HfRh2Zn (space group Fm-3m, #225)
functional: SCAN+rVV10
volume: 15 Å3/atom

Hf2SiN4 (space group P-3m1, #164)
functional: DFT (PBEsol)
volume: 13 Å3/atom

TaCu (space group P4/nmm, #129)
functional: PET-OMat-S (machine-learned potential)
volume: 15 Å3/atom

SrPbF6 (strontium hexafluoroplumbate) (space group P312, #149)
functional: DFT (r2SCAN)
volume: 18 Å3/atom
experiment: SrPbF6 (P42/mmc): volume 15.20 Å³/atom (diffraction)

MnP-type nickel germanide
functional: PET-OMAD-S (machine-learned potential)
volume: 13 Å3/atom
experiment: volume 13.40 Å³/atom (diffraction)

TaC (space group P-62m)
functional: DFT (PBEsol)
volume: 12 Å3/atom
experiment: TaC (Fm-3m): volume 11.04 Å³/atom (diffraction)

MgZn5S3Se3 (space group P3m1, #156)
functional: DFT (r2SCAN)
volume: 22 Å3/atom

Cu5Ge (space group R32, #155)
functional: PET-OMat-S (machine-learned potential)
volume: 12 Å3/atom

La2AuAl7 (space group P4mm, #99)
functional: hybrid DFT (HSE06)
volume: 21 Å3/atom

ScRuP (space group P-62m, #189)
functional: DFT (r2SCAN)
volume: 15 Å3/atom

ScInS2 (space group R3m, #160)
functional: BLYP
volume: 25 Å3/atom

Zr3InB4 (space group Pmmm, #47)
functional: DFT (PBEsol)
volume: 13 Å3/atom

FeCu2Ga4 (space group I4/mmm, #139)
functional: PET-OMat-S (machine-learned potential)
volume: 14 Å3/atom

HfPt2Se5Te (space group Cm, #8)
functional: r2SCAN+D3(BJ)
volume: 24 Å3/atom

VNi5 (space group P-62m)
functional: DFT (r2SCAN)
volume: 11 Å3/atom

KFeO6Cl (space group P312, #149)
functional: MACE-MPA-0 (machine-learned potential)
volume: 15 Å3/atom

BaAgAuGa2 (space group Imm2, #44)
functional: hybrid DFT (HSE06)
volume: 24 Å3/atom

SrMg2N2 (space group P-3m1, #164), (0001) plane strained biaxially by +2%
functional: DFT (PBEsol)
volume: 15 Å3/atom

ZrMoS4 (space group Cm)
functional: GFN1-xTB (tight binding)
remark: doubtful: it relaxed to a cell whose proportions differ from the given one's by over 8%
volume: 19 Å3/atom

AlP (aluminum phosphide) (space group I4mm, #107)
functional: DFT (r2SCAN)
volume: 18 Å3/atom

NbMo4 (space group R-3m, #166)
functional: HISS
volume: 16 Å3/atom

HfZrRu2Sb2 (space group P-4m2, #115)
functional: DFT (PBEsol)
volume: 20 Å3/atom

C54 RuAl2, (100) plane strained biaxially by +1%
functional: r2SCAN+SOC
volume: 14 Å3/atom

ScAl2N3 (space group I-4m2, #119), -1% [001] uniaxial strain
functional: BEEF-vdW
volume: 12 Å3/atom

ZrNbAs (space group I4/mmm, #139)
functional: HISS
volume: 18 Å3/atom

Sc4NSe3 (space group Cmmm, #65)
functional: WC
volume: 18 Å3/atom

Zr6Cr3Ir2Pt (space group Cmmm, #65)
functional: PET-OMat-S (machine-learned potential)
volume: 18 Å3/atom

KNaGe2H6 (space group Pm, #6)
functional: PET-MAD-S 1.6 (machine-learned potential)
remark: doubtful: it relaxed to a cell whose proportions differ from the given one's by over 8%
volume: 17 Å3/atom

Li2Tl2STe3 (space group C2, #5)
functional: r2SCAN+D3(BJ)-ATM
volume: 31 Å3/atom

Mg3HfTi2Zr3Pd3 (space group Cmm2, #35)
functional: DFT (r2SCAN)
volume: 19 Å3/atom

CsK2RbAu2P2 (space group Pm, #6)
functional: hybrid DFT (HSE06)
volume: 32 Å3/atom

ilmenite-type zinc metastannate (space group R-3, #148)
functional: rigid-ion Morse (force field)
volume: 11 Å3/atom